Computed values

HSE06, as a correction to r²SCAN+rVV10 run on (001) ZrOTe surface (space group P4/nmm) finished: ionisation energy by HSE06 = 5.65 eV, electron affinity by HSE06 = 4.34 eV
HSE06, as a correction to r²SCAN+rVV10 run on (010) ordered MgTe₀.₇₅Se₀.₂₅ surface (space group Pmm2) finished: ionisation energy by HSE06 = 6.24 eV, electron affinity by HSE06 at the most stable face = 3.26 eV
HSE06, as a correction to r²SCAN+rVV10 run on calcium phosphide (CaP) (space group P6̄2m), (101̄0) facet, against: water finished: ionisation energy by HSE06 = 3.32 eV, electron affinity by HSE06 = 2.30 eV
HSE06, as a correction to r²SCAN+U+rVV10 run on (112̄2) NaNiIO₆ surface (space group P312) finished: ionisation energy by HSE06 = 8.62 eV, electron affinity by HSE06 at the most stable face = 5.44 eV
HSE06, as a correction to r²SCAN+rVV10 run on α-Bi2O3 (space group P21/c), (010) surface finished: ionisation energy by HSE06 = 5.52 eV, electron affinity by HSE06 = 2.20 eV
HSE06, as a correction to r²SCAN+rVV10 run on (110) ZnGa₂GeN₄ surface (space group Pmn2₁) finished: ionisation energy by HSE06 = 6.49 eV, electron affinity by HSE06 at the most stable face = 3.09 eV
HSE06, as a correction to r²SCAN+rVV10 run on (0001) delta-GaSe surface finished: ionisation energy by HSE06 = 5.33 eV, electron affinity by HSE06 at the most stable face = 3.62 eV; vs measured: GaSe (phase not stated): ionisation energy = 5.4 eV, electron affinity = 3.35 eV
HSE06, as a correction to r²SCAN+rVV10 run on PtGeSe (space group Pca21), (100) surface finished: ionisation energy by HSE06 = 5.69 eV, electron affinity by HSE06 = 4.60 eV
HSE06, as a correction to r²SCAN+rVV10 run on strontium tin oxide (Sr₃SnO₅) (space group I4/mcm), (100) facet (remark: a learned potential puts a cut that couldn't be used 0.15 J/m² lower; the crystal distorts in a learned potential) finished: ionisation energy by HSE06 = 2.45 eV, electron affinity by HSE06 = -0.25 eV
HSE06, as a correction to r²SCAN+rVV10 run on (010) BaGe₇N₁₀ surface (space group Pc), atoms: as cut finished: ionisation energy by HSE06 = 5.37 eV, electron affinity by HSE06 = 1.50 eV
HSE06, as a correction to r²SCAN+rVV10 run on (102) Ag₂HgSiTe₄ surface (space group I4̄) (remark: a learned potential puts a cut that couldn't be used 0.07 J/m² lower) finished: ionisation energy by HSE06 = 5.51 eV, electron affinity by HSE06 at the most stable face = 4.35 eV
HSE06, as a correction to r²SCAN+rVV10 run on (011) SiSe surface (space group Pnma) finished: ionisation energy by HSE06 = 4.84 eV, electron affinity by HSE06 at the most stable face = 4.12 eV
HSE06, as a correction to r²SCAN+rVV10 run on lithium zinc vanadium oxide (LiZn₂V₃O₈) (space group C2/m), (201̄) facet finished: ionisation energy by HSE06 = 4.60 eV, electron affinity by HSE06 at the most stable face = 2.67 eV
HSE06, as a correction to r²SCAN+rVV10 run on (110) ordered Mg₀.₂₅Cd₀.₇₅Te surface (space group P4̄3m), against: water finished: ionisation energy by HSE06 = 5.93 eV, electron affinity by HSE06 = 3.94 eV
HSE06, as a correction to r²SCAN+rVV10 run on (110) chalcopyrite ZnSiAs₂ surface (space group I4̄2d), against: water finished: ionisation energy by HSE06 = 5.39 eV, electron affinity by HSE06 = 3.64 eV
HSE06, as a correction to r²SCAN+rVV10 run on (0001) NdZnPO surface (space group R3̄m) (remark: 4f levels left out) finished: ionisation energy by HSE06 = 4.84 eV, electron affinity by HSE06 at the most stable face = 2.84 eV
HSE06, as a correction to r²SCAN+rVV10 run on cubic BaSnO3 (space group Pm-3m), (100) surface (remark: from the mean of two faces 2.0 eV apart) finished: ionisation energy by HSE06 = 5.68 eV, electron affinity by HSE06 at the most stable face = 3.03 eV; vs measured: BaSnO3 (Pm-3m): ionisation energy = 7.01 eV, electron affinity = 3.91 eV
HSE06, as a correction to r²SCAN+rVV10 run on cesium potassium tin oxide (CsKSn₂O₃) (space group R3̄m), (0001) facet (remark: the crystal distorts in a learned potential) finished: ionisation energy by HSE06 = 2.64 eV, electron affinity by HSE06 = 1.00 eV
HSE06, as a correction to r²SCAN run on strontium indium oxide (SrIn₂O₄) (space group Pnma), (001) facet finished: ionisation energy by HSE06 = 6.66 eV, electron affinity by HSE06 = 3.20 eV
HSE06, as a correction to r²SCAN+rVV10 run on strontium zinc arsenide (SrZn₂As₂) (space group P3̄m1), (101̄1) facet, against: InP finished: ionisation energy by HSE06 = 3.87 eV, electron affinity by HSE06 = 2.69 eV
HSE06, as a correction to r²SCAN+rVV10 run on (0001) AlGePo surface (space group R3̄m) finished: ionisation energy by HSE06 = 4.31 eV, electron affinity by HSE06 = 3.71 eV
HSE06, as a correction to r²SCAN+rVV10 run on bismuth indium selenide (BiInSe) (space group Pnma), (100) facet, atoms: as cut finished: ionisation energy by HSE06 = 5.07 eV, electron affinity by HSE06 = 4.04 eV
HSE06, as a correction to r²SCAN+rVV10 run on (110) chalcopyrite LiAlTe₂ surface finished: ionisation energy by HSE06 = 6.09 eV, electron affinity by HSE06 at the most stable face = 3.15 eV
HSE06, as a correction to r²SCAN+rVV10 run on zinc indium tin phosphide (ZnIn₂SnP₄) (space group I4̄2m), (110) facet finished: ionisation energy by HSE06 = 5.58 eV, electron affinity by HSE06 at the most stable face = 4.06 eV
HSE06, as a correction to r²SCAN+rVV10 run on GdO(NO₂) (space group Cmme), (001) facet (remark: the crystal distorts in a learned potential) finished: ionisation energy by HSE06 = 8.46 eV, electron affinity by HSE06 at the most stable face = 4.75 eV
HSE06, as a correction to r²SCAN+rVV10 run on PbZrO3 (space group Amm2), (100) surface finished: ionisation energy by HSE06 = 5.58 eV, electron affinity by HSE06 at the most stable face = 1.90 eV
HSE06, as a correction to r²SCAN+rVV10 run on molybdenum telluride (MoTe₂) (space group P6₃/mmc), (0001) facet finished: ionisation energy by HSE06 = 4.82 eV, electron affinity by HSE06 = 3.94 eV; vs measured: ionisation energy = 4.9 eV ((0001) face, photoemission); MoTe2 (P63/mmc): electron affinity = 4.14 eV (film, 5.6 nm, UPS valence edge combined with the Tauc gap)
HSE06, as a correction to r²SCAN+rVV10 run on magnesium mercury cadmium sulfide (MgHg₂CdS₄) (space group I4̄2m), (001) facet finished: ionisation energy by HSE06 = 6.38 eV, electron affinity by HSE06 at the most stable face = 4.65 eV
HSE06, as a correction to r²SCAN+rVV10 run on (100) HoFeO₃ perovskite surface (remark: about 0.3 eV more on a face of like energy; 4f levels left out) finished: ionisation energy by HSE06 = 6.86 eV, electron affinity by HSE06 = 3.22 eV
HSE06, as a correction to r²SCAN+rVV10 run on silver mercury gallium telluride (AgHg₂GaTe₄) (space group I4̄2m), (001) facet finished: ionisation energy by HSE06 = 5.12 eV, electron affinity by HSE06 at the most stable face = 4.50 eV
HSE06, as a correction to r²SCAN+rVV10 run on (110) FeSb₃O₇ surface (space group C222₁) (remark: a learned potential puts a cut that couldn't be used 0.07 J/m² lower; the crystal distorts in a learned potential) finished: ionisation energy by HSE06 = 5.26 eV, electron affinity by HSE06 at the most stable face = 4.82 eV
HSE06, as a correction to r²SCAN+rVV10 run on potassium dysprosium telluride (KDyTe₂) (space group R3̄m), (101̄4) facet (remark: 4f levels left out) finished: ionisation energy by HSE06 = 4.90 eV, electron affinity by HSE06 at the most stable face = 2.99 eV